First-principles data

Q: What does PBEsol give for tetragonal Mg2LaAg2 (I4/mmm)?
A: The volume per atom is 23.2 A^3/atom.

Q: What does r²SCAN give for Ti3AlB (Pm-3m)?
A: The volume per atom is 15.4 A^3/atom.

Task: estimate the LDA result for cubic PdAuSn (F-43m).
Answer: volume per atom 20.0 A^3/atom

Q: What does r²SCAN give for HfTaPt10 (C2/m) (-3% biaxial strain in the (001) plane)?
A: The volume per atom is 15.3 A^3/atom.

As measured, HfGeS (P4/nmm) has a volume of 17.25 Å³/atom (diffraction).
Q: What does r²SCAN give for tetragonal HfGeS (P4/nmm)?
A: The volume per atom is 17.4 A^3/atom.

Task: estimate the MS-B86bl result for cubic Ca2ZrFeO6 (Fm-3m) (remark: doubtful).
Answer: volume per atom 12.0 A^3/atom

When InP (F-43m) is measured, the volume is 25.41 Å³/atom (diffraction).
Task: estimate the r²SCAN result for tetragonal InP (P42/mnm).
Answer: volume per atom 27.1 A^3/atom

Task: estimate the LDA result for cubic HfPdCuSn (F-43m).
Answer: volume per atom 16.2 A^3/atom

Measurements on unstrained PtS2 (P-3m1) find a volume of 18.26 Å³/atom (diffraction).
Task: estimate the r²SCAN+rVV10 result for hexagonal PtS2 (P63mc) (+1.6% equibiaxial strain in (0001)).
Answer: volume per atom 19.5 A^3/atom

Q: What does r²SCAN+rVV10 give for HfSn2S6 (R-3) (at 2 GPa)?
A: The volume per atom is 21.8 A^3/atom.

Q: What does PBEsol give for trigonal CaSr5As4 (P-3m1)?
A: The volume per atom is 30.8 A^3/atom.

Q: What does HSE06 give for Ag2InAlS2Se2 (C2)?
A: The volume per atom is 24.7 A^3/atom.

When PbHfO3 (Pbam) at ambient pressure is measured, the volume is 14.10 Å³/atom (100 K, diffraction).
Q: What does PBEsol give for rhombohedral PbHfO3 (R3m) (external pressure of 15 GPa)?
A: The volume per atom is 13.0 A^3/atom.

Q: What does MACE-MPA-0+D3(BJ) (machine-learned potential) give for Li2TeIBr5 (Cm)?
A: The volume per atom is 28.6 A^3/atom.

Task: estimate the PBEsol result for orthorhombic Ti3Ni3In2Ga (Amm2).
Answer: volume per atom 14.8 A^3/atom

Q: What does PBEsol give for monoclinic Li4S3OH4 (Pm)?
A: The volume per atom is 13.1 A^3/atom.